DFT results

Within r²SCAN, As incorporated on the S sublattice (site 3 of 3) in La3AgSnS7 (P63) (1 in every 28 substituted) is found to have a substitutional energy of 2.7 eV.

the AcAt$_{3}$(0001) surface (P6$_{3}$/m) (7.4 Å thin film) was studied in sX-LDA, where its computed band gap equals 2.7 eV.

The (11-20) surface of AcScTeO6 (P312) (10.7 Å film) was studied in EV93, where its E$_{vac}$ − E$_{CBM}$ equals 3.3 eV.

The P$_{Se}$ defect in AgAlSnSe$_{4}$ (I-4) (1 out of 20) was studied in GGA-PBEsol, where its net spin magnetic moment per cell equals 1 μB and its maximum local spin moment equals 0.325 μB.

Within GGA-PBEsol, ordered Ag$_{2}$SiTe$_{2.5}$Se$_{0.5}$ (Cm) is found to have a volume per atom of 28 A^3/atom.

Within r2SCAN+SOC, Ag$_{7}$AuCuSn$_{2}$ (Cm) (remark: doubtful: it includes the strain energy of another functional's geometry) is found to have an energy relative to the composition-weighted average of Au$_{8}$CuSn$_{2}$ and Ag$_{8}$CuSn$_{2}$ in their C2/m forms of -8.150 meV atom⁻¹.

Within mBEEF, the neutral Ti$_{W}$ defect in TiWB$_{2}$ (Pmc2$_{1}$) (32-site supercell) is found to have a DOS near E$_{F}$ (about ±0.4 eV) of 0.231 states/eV per atom.

The Al$_{Ga}$ defect in Ti$_{4}$GaN$_{2}$ (Cmcm) (1 out of 6) was studied in GGA-PBEsol, where its substitutional energy equals 0.6 eV.

Within HSE, Hf2Al (P63/mmc) is found to have a DOS near E$_{F}$ (about ±0.4 eV) of 0.654 states/eV per atom, a G$_{VRH}$ of 67.60 GPa, a VRH-averaged elastic modulus E of 170.2 GPa, a c$_{11}$ of 208.9 GPa, a c$_{12}$ of 106.3 GPa and a c$_{13}$ of 51.11 GPa.

Within LDA, cesium vanadium trioxide (CsVO$_{3}$) (Pbcm) is found to have a volume per atom of 17 A^3/atom. Measurements on it find a volume of 19.11 Å³/atom (diffraction).

Within HSE06+D3, LiInI$_{4}$O$_{12}$ (P-1) is found to have a volume per atom of 15 A^3/atom.

Within r²SCAN, Nb4N5 (I4/m) is found to have a volume per atom of 11 A^3/atom. Experiment gives it a volume of 11.28 Å³/atom (diffraction).

Within r²SCAN, the RhAg$_{3}$Zn$_{4}$(110) surface (P4/mmm) (6.5 Å thin film) is found to have a surface energy σ of 1.2 J/m2.

Within r2SCAN-L, Ba$_{3}$CoC$_{4}$ (P-1) is found to have a DOS near E$_{F}$ (about ±0.4 eV) of 0.435 states/eV per atom.

Within GGA-PBEsol, the Tl$_{2}$Cu$_{2}$GeTe$_{4}$(110) surface (Fmm2) (4.1 Å thin film) is found to have a surface energy σ of 0.3 J/m2.

Within LDA, the Ge$_{Ga}$ defect (site 4 of 4) in digallium trisulfide (Ga$_{2}$S$_{3}$) (Cm) (1 out of 12) (remark: doubtful: it includes the strain energy of another functional's geometry) is found to have a substitutional energy of 2.0 eV.

The neutral V$_{Ni}$ defect (site 2 of 2) in C14 Laves phase UNi$_{2}$ (36-site supercell) was studied in r²SCAN, where its DOS near E$_{F}$ (about ±0.4 eV) equals 1.378 states/eV per atom, its spin polarization P close to the Fermi level equals 31.11 %, its net spin magnetic moment per cell equals 20.08 μB and its maximum local spin moment equals 1.569 μB.

Within r2SCAN+rVV10, ScInS$_{3}$ (P2$_{1}$/m) is found to have an effective mass of electrons of 0.91 mₑ.

Within r2SCAN+SOC, the Pt$_{8}$Ga(110) surface (I4/mmm) (11.7 Å thin film) is found to have a DOS near E$_{F}$ (about ±0.2 eV) of 0.980 states/eV per atom.

Within optPBE-vdW, the Nb$_{2}$MoCo(110) surface (Fm-3m) (8.8 Å thin film) is found to have a workfunction of 4.6 eV.

The (001) face of cobalt phosphoselenide (CoPSe) (Pbca) (11.1 Å thin film) was studied in r2SCAN+rVV10 (remark: doubtful: it includes the strain energy of another functional's geometry), where its surface energy σ equals 0.9 J/m2.

ZrBi (P4/nmm) was studied in GGA-PBEsol, where its DOS near E$_{F}$ (about ±0.2 eV) equals 0.580 states/eV per atom and its average Fermi velocity equals 5.247 10⁵ m/s.

Within r²SCAN, LiMgPdSn (F-43m) is found to have a DOS near E$_{F}$ (about ±0.4 eV) of 0.257 states/eV per atom.

Within r²SCAN, the MgSc$_{3}$In$_{2}$(10-10) surface (P-3m1) (12.9 Å thin film) is found to have an average nearest-neighbor distance ⟨d$_{NN}$⟩ of 3.001 Å, a slab thickness d between the centres of the outermost atoms of 11.69 Å and a shortest interatomic distance d$_{min}$ of 2.949 Å.

Within EAM (force field), the Fe$_{4}$Pt$_{5}$Ni$_{4}$(101) surface (I4/m) (6.9 Å thin film) is found to have a surface energy σ of 2.8 J/m2.

The (110) surface of AgAlO2 (I-42d) (5.2 Å film) was studied in BLYP, where its E$_{vac}$ − E$_{CBM}$ equals 4.1 eV.

Within r²SCAN, the Zn$_{Mg}$ defect (site 4 of 4) in Ca$_{3}$Mg$_{7}$Ag$_{4}$ (C2/m) (1 out of 21) is found to have a DOS near E$_{F}$ (about ±0.4 eV) of 0.494 states/eV per atom.

Within vdW-DF-cx, the Ti$_{3}$W(001) surface (Cmcm) (8.8 Å thin film) is found to have a workfunction of 4.4 eV.

the ordered In$_{0.2}$Al$_{0.8}$P$_{0.2}$Sb$_{0.8}$(100) surface (I-4) (9.6 Å thin film) was studied in r²SCAN, where its average nearest-neighbor distance ⟨d$_{NN}$⟩ equals 2.592 Å, its slab thickness d between the centres of the outermost atoms equals 8.827 Å and its shortest interatomic distance d$_{min}$ equals 2.393 Å.

Within HSE, Ta$_{3}$Fe (Pm-3n) is found to have a DOS near E$_{F}$ (about ±0.4 eV) of 0.504 states/eV per atom.

Within N12, CdMg2Zn2O5 (C2) is found to have a volume per atom of 12 A^3/atom.

Within HSE, the Ca$_{3}$La$_{2}$(11-20) surface (R-3m) (5.6 Å thin film) (remark: doubtful: it includes the strain energy of another functional's geometry) is found to have a surface energy σ of 0.7 J/m2.